Q: What does r²SCAN give for SrAg2GaGe (I4mm, tetragonal)?
A: The V/N is 22 Å³/atom.

In experiments on unstrained CaGe2O5 (P1), the volume is 11.28 Å³/atom (diffraction).
Q: What does rigid-ion Morse (force field) give for titanite-type CaGe2O5 (C2/c, monoclinic) (-1% (001) biaxial strain)?
A: The V/N is 12 Å³/atom.

Experimentally, TiPd (Pm-3m) has a volume of 16.08 Å³/atom (diffraction).
Q: What does r²SCAN give for B19 TiPd?
A: The V/N is 15 Å³/atom.

In experiments on unstrained Sc2Si2O7 (C2/m), the volume is 11.47 Å³/atom (diffraction).
Q: What does HSE give for thortveitite (scandium disilicate) (-3% (100) biaxial strain)?
A: The V/N is 11 Å³/atom.